r2SCAN run on Bi1 I6 In2 Na1 (R3), neutral Na-on-In antisite (Na_In) (site 1 of 2), periodic cell with 30 atoms finished: theoretical widest gap near the Fermi level = 2.209 eV, theoretical gap between filled and empty levels = 2.209 eV
GW (G₀W₀@r2SCAN) run on In8 S3 Se3 Te2 (Pm), neutral Se-on-S antisite (Se_S) (site 2 of 3), periodic cell with 32 atoms finished: theoretical widest gap near the Fermi level = 1.278 eV, theoretical gap between filled and empty levels = 1.278 eV
r2SCAN+rVV10 run on In5 Rb1 S8 (C2/m) finished: theoretical widest gap near the Fermi level = 1.903 eV, theoretical gap between filled and empty levels = 1.903 eV
HSE06 run on Ag1 Au1 C4 N4 (P2/c) finished: theoretical widest gap near the Fermi level = 4.083 eV, theoretical gap between filled and empty levels = 4.083 eV
DD-RSH-CAM run on MnBi2S4 (I41/amd), Fe substituting for Mn, 1 in 4 (remark: doubtful) finished: theoretical widest gap near the Fermi level = 1.362 eV
HSE06 run on SrRuIrO6 (P312), neutral H interstitial, 27-atom cell (remark: doubtful) finished: theoretical widest gap near the Fermi level = 1.341 eV, theoretical gap between filled and empty levels = 1.341 eV, net spin moment of the cell = 4 μB, largest spin moment on one atom = 1.970 μB
TASK run on Hg1 S1 Te2 Zn2 (P3m1), neutral missing Te atom (V_Te) (next to 3 Hg and 1 Zn), periodic cell with 24 atoms finished: theoretical widest gap near the Fermi level = 0.363 eV, theoretical gap between filled and empty levels = 0.363 eV
HSE06 run on Si (P2221) finished: theoretical widest gap near the Fermi level = 1.464 eV, theoretical gap between filled and empty levels = 1.464 eV; vs measured: Si (cubic, Fd-3m): band gap = 1.12 eV (298 K)
HSE06 run on In1 S1 (Pnnm), Rh atom occupying a S lattice site (Rh_S), sublattice concentration 1/16 finished: theoretical widest gap near the Fermi level = 1.603 eV, theoretical gap between filled and empty levels = 0.000 eV; vs measured: undoped In1 S1 (Pnnm): band gap = 1.9 eV (single crystal, 300 K, optical measurements)
GW (G₀W₀@r2SCAN) run on Ge1 O8 Ti1 Zr2 (C222) finished: theoretical widest gap near the Fermi level = 4.870 eV, theoretical gap between filled and empty levels = 4.870 eV
optB88-vdW run on Bi1 Sb5 Se3 Te6 (P3m1), neutral Se-on-Te antisite (Se_Te) (site 5 of 6), periodic cell with 45 atoms finished: theoretical widest gap near the Fermi level = 0.263 eV, theoretical gap between filled and empty levels = 0.263 eV
HSE06 run on orthorhombic LaInO3 (Pnma), Lu substituting for La, 1 in 8 finished: theoretical widest gap near the Fermi level = 4.249 eV, theoretical gap between filled and empty levels = 4.249 eV
HSE06 run on Al2 As7 Ga1 In4 (R3m), neutral In interstitial (In_i), periodic cell with 42 atoms finished: theoretical widest gap near the Fermi level = 0.492 eV, theoretical gap between filled and empty levels = 0.000 eV
SG4 run on S1 Se2 Te3 Zn6 (Cm) finished: theoretical widest gap near the Fermi level = 0.422 eV, theoretical gap between filled and empty levels = 0.422 eV
LDA run on Ga2S2Te (I41md), Be substituting for Ga, 1 in 16 (remark: doubtful: the moment doesn't fit the electron count, so bands are partly filled on this k-mesh) finished: theoretical widest gap near the Fermi level = 1.936 eV, theoretical gap between filled and empty levels = 0.000 eV
PBEsol run on stannite-type Cu2HgSiTe4, Sb atom occupying a Si lattice site (Sb_Si), sublattice concentration 1/5 finished: theoretical widest gap near the Fermi level = 0.273 eV, theoretical gap between filled and empty levels = 0.000 eV
HISS run on Li1 O6 Sc1 Ti2 (Pmc21), Mg atom occupying a Li lattice site (Mg_Li), sublattice concentration 1/4 finished: theoretical widest gap near the Fermi level = 4.474 eV, theoretical gap between filled and empty levels = 0.494 eV, net spin moment of the cell = 1 μB, largest spin moment on one atom = 0.354 μB
B3PW91 run on 1T-HfSe2, S atom occupying a Se lattice site (S_Se), sublattice concentration 1/18 finished: theoretical widest gap near the Fermi level = 1.569 eV, theoretical gap between filled and empty levels = 1.569 eV; vs measured: undoped HfSe2 (P-3m1): band gap = 1.1 eV
HSE06 run on Cd2 S3 Se3 Zn4 (Pmm2), neutral missing Se atom (V_Se) (site 2 of 3), periodic cell with 24 atoms finished: theoretical widest gap near the Fermi level = 1.921 eV, theoretical gap between filled and empty levels = 1.921 eV
HSE06 run on Li5 Nb1 O5 (C2/c), neutral missing Li atom (V_Li) (site 1 of 3), periodic cell with 44 atoms (remark: doubtful: the run may have ended in a false, metastable or unconverged electronic or spin state) finished: theoretical widest gap near the Fermi level = 4.508 eV, theoretical gap between filled and empty levels = 0.000 eV, largest spin moment on one atom = 0.267 μB
HISS run on Cl2 Li1 Rb1 (P4/nmm), Br atom occupying a Cl lattice site (Br_Cl) (4-fold site), with 12.5% bromine finished: theoretical widest gap near the Fermi level = 6.210 eV, theoretical gap between filled and empty levels = 6.210 eV
PBEsol run on Mg4 O7 Zn3 (R-3m) finished: theoretical widest gap near the Fermi level = 2.350 eV, theoretical gap between filled and empty levels = 2.350 eV
GFN1-xTB (tight binding) run on Ge1 Si7 (I-42m), P atom occupying a Si lattice site (P_Si) (site 2 of 3), sublattice concentration 1/28 finished: theoretical widest gap near the Fermi level = 0.425 eV, theoretical gap between filled and empty levels = 0.000 eV
PBEsol+D3 run on Cd1 Mg2 S6 Zn3 (Cm), neutral Cd interstitial (Cd_i), periodic cell with 24 atoms finished: theoretical widest gap near the Fermi level = 0.974 eV, theoretical gap between filled and empty levels = 0.654 eV